DFT results

crystal	symmetry	case	observed	functional	remark	result
chalcopyrite ZnSiP2	-	-3% uniaxial strain along [110], other dimensions held	-	vdW-DF2	-	energy relative to the unstrained cell 8.997 meV/atom; uniaxial stress, positive in tension -4.754 GPa
BSi2P	I-42d, No. 122	-	-	r2SCAN	-	elastic constant C13 71.14 GPa; elastic constant C33 234.4 GPa; elastic constant C44 126.8 GPa; Poisson's ratio (Hill average) 0.170; Vickers hardness (empirical estimate) 16.11 GPa; longitudinal speed of sound in a polycrystal 10.01 km/s
RbLiSnCl6	P312	-	-	HSE06	-	computed smallest direct gap 4.462 eV
L10 PtV	-	-	a = 2.694, c = 3.88 Å (diffraction)	r2SCAN	-	lattice constant a 2.685 Å; lattice constant c 3.886 Å; density 14.59 g/cm³; mean distance to the nearest neighbour 2.685 Å; shortest distance from Pt to its first shell of neighbours 2.685 Å; longest distance from Pt to its first shell of neighbours 2.716 Å
GaAgGeSe4	I-4, No. 82	+2.4% uniaxial strain along [100]	-	vdW-DF-C09	-	energy relative to the unstrained cell 1.245 meV/atom; uniaxial stress, positive in tension 0.698 GPa
Na2Al2Po3Te	Fmm2	-	-	LDA	-	energy of formation -0.53 eV per atom
Mg2In3GaO8	R-3m	-	-	PBEsol	-	bulk modulus 146 GPa
Zr2As2O	C2/m, No. 12	-	-	MS0	doubtful: it includes the strain energy of another functional's geometry	energy of formation -1.67 eV per atom
CdK2F6	Fm-3m, No. 225	on the lattice of Rb2CdF6	-	PET-MAD-S 1.6 (machine-learned potential)	without LO-TO splitting	top optical phonon 484 cm⁻¹
InLu2Se	R-3m, No. 166	-	-	PBEsol	-	elastic Debye temperature 226.2 K
Cd2SnGeN4	I-4	on the lattice of Zn2SnGeN4	-	r2SCAN	-	mean distance to the nearest neighbour 1.903 Å; mean distance from the Cd site to its 4 nearest neighbours 2.136 Å
Mg4SSe3	Pm-3m, No. 221	-1.5% uniaxial strain along [001]	-	PBEsol on HSE06 bands + SOC	-	electron mobility at 300 K (mean over directions) 119.6 cm²/(V s); electron mobility at 300 K (along the stress) 115.4 cm²/(V s); electron mobility at 300 K (across the stress, on average) 121.8 cm²/(V s)